DFT results

Compound & Symmetry & System & Functional & Remark & Highest zone-center phonon [cm-1] & expt. \\
\hline
SnPb$_{5}$S$_{6}$ & P$\bar{3}$1m & - & optPBE-vdW & without LO-TO splitting & 232 & - \\
Bi$_{3}$InS$_{6}$ & R3m & +4.5% isotropic strain within the (0001) plane & r²SCAN+D3(BJ) & without LO-TO splitting & 248 & - \\
Mg2H2O3 & P-3m1 & -2% uniaxial strain along [11-20] & r²SCAN+D3(BJ) & without LO-TO splitting & 3893 & - \\
Sc$_{2}$InO & R$\bar{3}$m & - & SevenNet-0 (machine-learned potential) & doubtful: it relaxed to a cell whose proportions differ from the given one's by over 8%; without LO-TO splitting & 400 & - \\
Cd$_{2}$Hg$_{2}$STe$_{3}$ & R3m & - & Stillinger-Weber (force field) & without LO-TO splitting & 314 & - \\
Ca$_{3}$Cu$_{2}$ & P$\bar{3}$m1 & - & PET-MAD-S 1.6 (machine-learned potential) & without LO-TO splitting & 196 & - \\
Ag$_{3}$Sb & Pmmn & +2.25% biaxial strain in (010), no Poisson relaxation & GGA-PBEsol & without LO-TO splitting & 132 & - \\
stannite Cu2CdGeSe4 & I-42m & -3.6% biaxial strain in the (001) plane & AM05 & without LO-TO splitting & 261 & unstrained Cu2CdGeSe4 (Pmn21): highest zone-centre phonon 277 cm⁻¹ (powder, 295 K, micro-Raman) \\
In$_{2}$AlGaO$_{4}$ & C2 & - & GGA-PBEsol & without LO-TO splitting & 732 & - \\
MgBe$_{2}$As$_{2}$ & P$\bar{3}$m1 & - & r²SCAN & without LO-TO splitting & 488 & - \\
C2H6Zn & P21/c & - & PET-OMat-S+D3(BJ) (machine-learned potential) & without LO-TO splitting & 3061 & - \\
ZnGaNO & Pca2$_{1}$ & - & GGA-PBEsol & without LO-TO splitting & 690 & - \\
Au$_{2}$Al & Cmc2$_{1}$ & - & HSE & doubtful: it relaxed to a cell whose proportions differ from the given one's by over 8%; without LO-TO splitting & 264 & - \\
HfMoCu & P4/nmm & - & PET-OMat-S (machine-learned potential) & without LO-TO splitting & 265 & - \\
BaCu$_{3}$Si & R3m & - & HSE12s & without LO-TO splitting & 303 & - \\
GaO (gallium monoxide) & Imm2 & +1% strain along the [010] axis, no transverse cell relaxation & r²SCAN & without LO-TO splitting & 643 & - \\
Au$_{2}$AgCu & Immm & - & GGA-PBEsol & without LO-TO splitting & 186 & - \\
Li$_{2}$NaInCl$_{6}$ & R3 & -0.8% isotropic strain within the (10$\bar{1}$0) plane & HSE & without LO-TO splitting & 281 & - \\
RbKCdTe2 & I-4m2 & - & PET-MAD-S 1.6+D3(BJ) (machine-learned potential) & without LO-TO splitting & 208 & - \\
LaPtGe$_{2}$Si & I4mm & - & r²SCAN & without LO-TO splitting & 363 & - \\
AlBN$_{2}$ & P$\bar{4}$m2 & +0.75% isotropic strain within the (110) plane & GGA-PBEsol & without LO-TO splitting & 933 & - \\
La$_{3}$Au$_{3}$SbP$_{2}$H$_{3}$ & R3 & fixed La$_{3}$Au$_{3}$SbAs$_{2}$H$_{3}$ cell & PET-OMAD-S (machine-learned potential) & without LO-TO splitting & 1278 & - \\
SnSTe & C2/m & - & r²SCAN+rVV10 & without LO-TO splitting & 286 & - \\
Rb$_{2}$TeO$_{3}$ (rubidium tellurite) & P321 & -0.75% isotropic strain within the (0001) plane & GGA-PBEsol & without LO-TO splitting & 747 & - \\